First-principles data

monoclinic ZrThBa2O6 (space group C2/m)
functional: DFT-r2SCAN
shear modulus: 55 GPa
Young's modulus: 146 GPa

tetragonal CuEr5S4 (space group I4/m)
functional: r2SCAN+rVV10
shear modulus: 59 GPa
Young's modulus: 146 GPa

trigonal Sn2Sb2Se5 (space group P-3m1)
functional: DFT-r2SCAN
shear modulus: 18 GPa
Young's modulus: 44 GPa

hexagonal Sc4SbTe3 (space group P6_3/mmc)
functional: DFT-r2SCAN
shear modulus: 40 GPa
Young's modulus: 100 GPa

Bi2GeO5 (space group Cmc21)
functional: r2SCAN+rVV10
shear modulus: 47 GPa
Young's modulus: 117 GPa

monoclinic Cu2Sr4O7 (space group P2_1/c)
functional: r2SCAN+U+rVV10
shear modulus: 62 GPa
Young's modulus: 156 GPa

tetragonal BiFe2O (space group I4_1/amd)
functional: DFT-r2SCAN
shear modulus: 26 GPa
Young's modulus: 71 GPa

orthorhombic VTiP (space group Pnma)
functional: DFT-r2SCAN
shear modulus: 126 GPa
Young's modulus: 311 GPa

tetragonal SnTiO4 (space group P-42_1m)
functional: DFT-r2SCAN
shear modulus: 107 GPa
Young's modulus: 275 GPa

orthorhombic MgSiN2 (space group Pna21)
functional: DFT-r2SCAN
shear modulus: 114 GPa
Young's modulus: 284 GPa
measured: shear modulus = 113 GPa (powder), Young's modulus = 281 GPa (powder)

orthorhombic PtHfGe (space group Pnma)
functional: DFT-PBEsol
shear modulus: 89 GPa
Young's modulus: 232 GPa

hexagonal InNi3 (space group P6_3/mmc)
functional: DFT-r2SCAN
shear modulus: 65 GPa
Young's modulus: 172 GPa

trigonal FeBi2O6 (space group P312)
functional: r2SCAN+U
shear modulus: 65 GPa
Young's modulus: 168 GPa

cubic Co20V3B6 (space group Fm-3m)
functional: DFT-r2SCAN
shear modulus: 117 GPa
Young's modulus: 301 GPa

orthorhombic WCs2O4 (space group Pnma)
functional: r2SCAN+rVV10
shear modulus: 10 GPa
Young's modulus: 27 GPa

cementite-type Pd3P
functional: DFT-r2SCAN
shear modulus: 36 GPa
Young's modulus: 100 GPa

rhombohedral Tl2HgO (space group R3m)
functional: DFT-r2SCAN
shear modulus: 9 GPa
Young's modulus: 24 GPa

hexagonal Y2O2S (space group P-3m1)
functional: r2SCAN+rVV10
shear modulus: 72 GPa
Young's modulus: 183 GPa

monoclinic Cu2Sc2P3 (space group C2/m)
functional: DFT-r2SCAN
shear modulus: 64 GPa
Young's modulus: 160 GPa

orthorhombic Mn2SiB2 (space group Cmmm)
functional: DFT-r2SCAN
shear modulus: 128 GPa
Young's modulus: 310 GPa

Bi4Se5S (space group C2/m)
functional: r2SCAN+rVV10
shear modulus: 20 GPa
Young's modulus: 51 GPa

monoclinic HgCu2SiTe3Se (space group Cm)
functional: r2SCAN+rVV10
shear modulus: 24 GPa
Young's modulus: 63 GPa

hexagonal TiZr2N (space group P6_3/mmc)
functional: DFT-r2SCAN
shear modulus: 75 GPa
Young's modulus: 189 GPa

Sc4Sb3Se (space group Cmmm)
functional: DFT-r2SCAN
shear modulus: 45 GPa
Young's modulus: 113 GPa